| formula | symmetry | system | method | remark | result | experiment |
|---|---|---|---|---|---|---|
| HfZrTi2Si4 | Pm | - | GGA-PBEsol | - | average volume per atom 15.8 A^3/atom | - |
| PbSi2C2Sn | Imm2 | at 3 GPa | DFT-LDA | - | theoretical band gap Eg 0.00 eV | - |
| NbTa2HfC4 | Cm, #8 | -0.75% biaxial strain in the (001) plane | GGA-PBEsol | - | D(E) averaged from about 0.2 eV below to about 0.2 eV above EF 0.299 states/eV per atom; energy relative to the unstrained structure 2.871 meV/atom; mean in-plane stress (negative in compression) -5.435 GPa | - |
| GaCu2ScO4 | P-3m1, #164 | +1.6% uniaxial strain along [0001] | HSE | - | theoretical band gap Eg 2.48 eV | - |
| NiBr2 | - | two-dimensional structure | SCAN | - | theoretical band gap Eg 1.97 eV | - |
| ScPb2NbO6 | Amm2 | -4.5% biaxial strain in the (100) plane | GGA-PBE | - | energy relative to the unstrained structure 33.58 meV/atom; mean in-plane stress (negative in compression) -9.364 GPa | - |
| Zn3Li2Te4 | P-43m, #215 | +1.6% biaxial strain in the (111) plane | GGA-PBEsol | - | energy relative to the unstrained structure 2.847 meV/atom; mean in-plane stress (negative in compression) 1.102 GPa | - |
| NiPt2Fe | P4/mmm, #123 | +1% biaxial strain in the (110) plane | r²SCAN | - | theoretical band gap Eg 0.00 eV | - |
| LaSe | Fm-3m, #225 | on the lattice of LaS | DFT-LDA | - | bulk modulus 130 GPa | unstrained LaSe (Fm-3m): bulk modulus 74 GPa (powder, synchrotron X-ray diffraction in a diamond anvil cell) |
| cubic ZrCaO3 | - | at 1.5 GPa | RPBE | - | average electron effective mass 0.53 mₑ | - |
| CaZnPI | R3m | - | PET-MAD-S 1.6+D3(BJ) (machine-learned potential) | doubtful: it relaxed to a cell whose proportions differ from the given one's by over 8%; without LO-TO splitting | highest phonon wavenumber at q = 0 (without LO–TO splitting) 297 cm-1 | - |
| TaTiHfN3 | P3m1, #156 | - | PET-MAD-S 1.6 (machine-learned potential) | - | formation enthalpy -1.65 eV per atom | - |